Calculated properties

[hybrid DFT (HSE06)] glaserite-type Cs3NaMo2O8: lattice constant a = 6.407 Å, lattice constant c = 8.289 Å, density = 4.178 g/cm³, mean distance to the nearest neighbour = 2.091 Å, mean distance from Mo to its 4 nearest neighbours = 1.759 Å [expt.: a = 6.344, c = 8.219 Å (powder, 295 K, X-ray diffraction)]